phosgenite-type Pb2(CO3)Br2: calculated and measured properties

Volume
- calculated, GGA-PBEsol: 19.39 Å³/atom
- calculated, r2SCAN+rVV10: 19.55 Å³/atom
- calculated, PET-MAD-S 1.6 (machine-learned potential): 20.09 Å³/atom
- calculated, r²SCAN: 20.01 Å³/atom
- experiment: 19.67 Å³/atom (diffraction)

Lattice constant a
- calculated, GGA-PBEsol: 8.277 Å
- calculated, r²SCAN: 8.367 Å
- experiment: 8.36 Å (phosgenite type)
- experiment: 8.354 Å (phosgenite type)

Lattice constant c
- calculated, r²SCAN: 9.148 Å
- calculated, GGA-PBEsol: 9.056 Å
- experiment: 9.08 Å (phosgenite type)
- experiment: 9.074 Å (phosgenite type)